Computed values

1. KYS2 (R-3m): PET-OMAD-S (machine-learned potential) incompressibility 44 GPa
2. BaCd (Pm-3m): PET-OMat-S (machine-learned potential) volume 39.0 A^3/atom
3. nickeline (NiAs) (P63/mmc), at 15 GPa: PBEsol cell length a 3.502 Å, length of lattice vector c 4.814 Å, mass density 8.677 g/cm^3, mean nearest-neighbour distance 2.353 Å, shortest bond length from As to its first coordination sphere 2.353 Å, longest As–neighbour distance in the first coordination sphere 2.353 Å; vs observed: NiAs (NiAs type, P63/mmc) at ambient pressure: a = 3.619, c = 5.035 Å; NiAs (nickeline, P63/mmc) at ambient pressure: density = 7.78 g/cm³ (specific gravity)
4. PbBe2P2 (P-3m1): PET-MAD-S 1.6 (machine-learned potential) E_f -0.20 eV per atom
5. TiWN (P3m1): LDA volume 11.7 A^3/atom
6. silver tetraiodomercurate(II) (P-42m): PET-OMat-S+D3(BJ) (machine-learned potential) volume 36.4 A^3/atom; vs observed: volume = 36.41 Å³/atom (diffraction)
7. zinc-blende aluminum arsenide: SevenNet-0 (machine-learned potential) (remark: without LO-TO splitting) maximum zone-center phonon frequency (no LO-TO splitting) 289 cm^-1; vs observed: highest zone-centre phonon = 363 cm⁻¹ (zinc blende, Raman)
8. zinc-blende beryllium sulphide (F-43m): PBE+D4 CBM effective mass 0.37 m₀